Simulation summary

We ran r2SCAN+rVV10 on lithium aluminum disulfide (LiAlS2) (space group #122) (gap: HSE06, wavelength: 589, thickness: 500) and found that its calculated Kane energy E_P of the lowest direct interband transition is 0.00 eV.

We ran r2SCAN+D4 on C3H3S2I (space group Cmcm) and found that its enthalpy of formation is 0.07 eV per atom.

When Ta2SiO7 (space group #4) is calculated with PBE, the mass per unit volume is 6.04 g/cm^3, the decomposition energy (negative if stable) is 13 meV/atom and the energy of cohesion is 7.08 eV per atom.

When RbPbI3 (space group Pnma) is calculated with r2SCAN, the magnetization M is 0.00 μ_B/atom.

When Pd2CsSb2 (space group #12) is calculated with r2SCAN+rVV10, the mass per unit volume is 6.59 g/cm^3, the decomposition energy (negative if stable) is 35 meV/atom, the energy of cohesion is 3.56 eV per atom and the DOS at the Fermi level is 0.35 per eV per atom.

In experiments on LiAuF4 (C2/c), the volume is 12.22 Å³/atom (diffraction). When lithium tetrafluoroaurate (LiAuF4) (space group #70) is calculated with r2SCAN+U, the average volume per atom is 13.8 Å^3/atom.

We ran r2SCAN+rVV10 on LaAuGa2 (space group Cmcm) and found that its shear modulus G is 43 GPa and its elastic modulus is 112 GPa.

We ran r2SCAN+U on WAgF8 (space group #11) and found that its max. atomic moment is 0.47 μ_B, its net magnetization is 0.00 T and its E(lowest non-FM order) − E(FM) is -82 meV per magnetic atom.

We ran LDA against the same mixture on Cu2Li4Na3Cl11 (space group #2) (compare: mixture) and found that its E(compound) − E(competing-phase mixture) in DFT-LDA is 49 meV/atom.

We ran HSE06 on RbYCdO3 (space group Cmcm) and found that its calculated E_gap is 3.47 eV.

We ran r2SCAN on Li2PtO3 (space group C2/m) (no spin) and found that its average volume per atom is 9.4 Å^3/atom.

When Fe5O8 (space group #12) is calculated with r2SCAN, the average volume per atom is 10.4 Å^3/atom.

We ran r2SCAN+rVV10 on Cs2AgCuO4 (space group Amm2) and found that its average volume per atom is 22.5 Å^3/atom.

When CdNa2Cl4 (space group #55) is calculated with r2SCAN, the compression modulus is 29 GPa.

We ran r2SCAN on Sn3Pd2Sb (space group #115) and found that its magnetization M is 0.00 μ_B/atom.

We ran PBE on NbNdN2 (space group #227) and found that its average volume per atom is 13.3 Å^3/atom.